Calculated properties

Compound  Space group  Case  Theory  Remark  Result  experiment
CaGeP2  I-42d  -  GLLB-SC  -  theoretical E$_{g}$^dir 2.450 eV  -
InGaZnO4  Imma  -  TASK  -  theoretical E$_{g}$^dir 3.309 eV  InGaZnO4 (R-3m): band gap = 3.27 eV (powder, optical gap)
zirconium trisulphide  P2$_{1}$/m, monoclinic  +1.5% uniaxial strain along [100]  rev-vdW-DF2  -  theoretical E$_{g}$^dir 1.164 eV  unstrained ZrS3 (ZrSe3 type, P21/m): smallest direct gap = 2.57 eV (single crystal, E perpendicular to b, optical absorption)
SiGeO4  Cc  -0.8% biaxial strain in the (001) plane  HSE  -  theoretical E$_{g}$^dir 6.694 eV  -
AsScSeTe$_{2}$  R$\bar{3}$m, rhombohedral  -  DD-RSH-CAM+SOC  -  theoretical E$_{g}$^dir 0.284 eV  -
B3 zinc monoxide  -  +2.25% shear strain between [001] and [110]  AK13  -  theoretical E$_{g}$^dir 1.800 eV  unstrained ZnO (zinc blende, F-43m): band gap = 3.27 eV
SrPbC$_{4}$N$_{4}$S$_{4}$  C2, monoclinic  on the lattice of BaPbC4N4S4  DD-r²SCANH  -  theoretical E$_{g}$^dir 5.163 eV  -
Li$_{2}$BaSe$_{2}$  I4/mmm, tetragonal  -  DD-r²SCANH  -  theoretical E$_{g}$^dir 3.080 eV  -
ScGa$_{2}$AlN$_{4}$  P$\bar{4}$2m, tetragonal  -1.6% biaxial strain in the (100) plane  HSE  -  theoretical E$_{g}$^dir 4.182 eV  -
Cs2K2BeSb2  R-3m  -  optB88-vdW  -  theoretical E$_{g}$^dir 0.872 eV  -
Mg$_{3}$ZnO$_{4}$  P3m1, trigonal  +1% uniaxial strain along [0001]  HSE  -  theoretical E$_{g}$^dir 3.701 eV  -
rubidium hydride  R3m, rhombohedral  -  M06-2X  -  theoretical E$_{g}$^dir 5.675 eV  RbH (Fm-3m): optical gap = 4.91 eV (at an unstated temperature, by optical transmission)
rhombohedral BiAlO3  R3c  -  CAM-B3LYP+SOC  -  theoretical E$_{g}$^dir 6.543 eV  -
Mg$_{2}$PbGePAs$_{3}$  P1, triclinic  -  HSE  -  theoretical E$_{g}$^dir 1.130 eV  -
Cd$_{5}$SSe$_{4}$  R3m, rhombohedral  -  HSE  -  theoretical E$_{g}$^dir 1.511 eV  -
K2AuAgS2  C2/m  -  DD-RSH-CAM  -  theoretical E$_{g}$^dir 3.561 eV  -
Mo$_{3}$WO$_{12}$  Cm, monoclinic  -  DD-r²SCANH  -  theoretical E$_{g}$^dir 2.928 eV  -
LiY$_{2}$AuO$_{2}$Te$_{2}$  P$\bar{4}$m2, tetragonal  +2.4% uniaxial strain along [100], other dimensions held  HISS  -  theoretical E$_{g}$^dir 2.276 eV; strain energy per atom 5.086 meV atom⁻¹; uniaxial tensile stress (negative in compression) 3.371 GPa  -
HgMg3STe3  Amm2  -  r²SCAN+rVV10  -  theoretical E$_{g}$^dir 0.945 eV  -
ScSBr  C2/m, monoclinic  -  HSE06+D3(BJ)  -  theoretical E$_{g}$^dir 3.775 eV  -
Ga5Al2SbAs6  R3m  +3% uniaxial strain along [11-20]  HISS+SOC  -  theoretical E$_{g}$^dir 0.622 eV; strain energy per atom 8.196 meV atom⁻¹; uniaxial tensile stress (negative in compression) 3.681 GPa  -
Al4NAs2Sb  I-4  -  r²SCAN  -  theoretical E$_{g}$^dir 0.559 eV  -
BaSnTeO$_{6}$  P$\bar{6}$c2, hexagonal  on the lattice of BaGeTeO6  HSE  -  theoretical E$_{g}$^dir 5.440 eV  -
NaCdPSe4  I-4  -  DSH  -  theoretical E$_{g}$^dir 4.013 eV  -
In$_{4}$AlSb$_{5}$  I$\bar{4}$m2, tetragonal  +1.5% shear strain between [110] and [001]  HISS  -  theoretical E$_{g}$^dir 1.034 eV; strain energy per atom 0.847 meV atom⁻¹; shear stress τ 0.546 GPa  -
Ti$_{2}$Rh$_{2}$AsP  P$\bar{4}$m2, tetragonal  -  HSEsol  -  theoretical E$_{g}$^dir 1.616 eV  -
LuNaSSe  R$\bar{3}$m, rhombohedral  -  r²SCAN+D4  -  theoretical E$_{g}$^dir 3.191 eV  -
BaLaAgS$_{3}$  Cmcm, orthorhombic  -  DD-r²SCANH  -  theoretical E$_{g}$^dir 3.446 eV  -
IrTeI  P3m1, trigonal  -  HSE06+D3(BJ)  doubtful: it relaxed to a cell whose proportions differ from the given one's by over 8%  theoretical E$_{g}$^dir 1.386 eV; direction-averaged hole mass m$_{h}$ (harmonic mean) 0.355 m0  -
LiBaAlSb$_{2}$  I$\bar{4}$m2, tetragonal  -  WC  -  theoretical E$_{g}$^dir 0.504 eV  -
chalcostibite copper antimony disulphide  -  +3.6% uniaxial strain along [100]  GGA-PBEsol  -  theoretical E$_{g}$^dir 0.853 eV  unstrained CuSbS2 (Pnma): smallest direct gap = 1.6 eV (300 K, optical absorption)
HfThI$_{8}$  I$\bar{4}$m2, tetragonal  -  CAM-B3LYP+SOC  -  theoretical E$_{g}$^dir 4.649 eV  -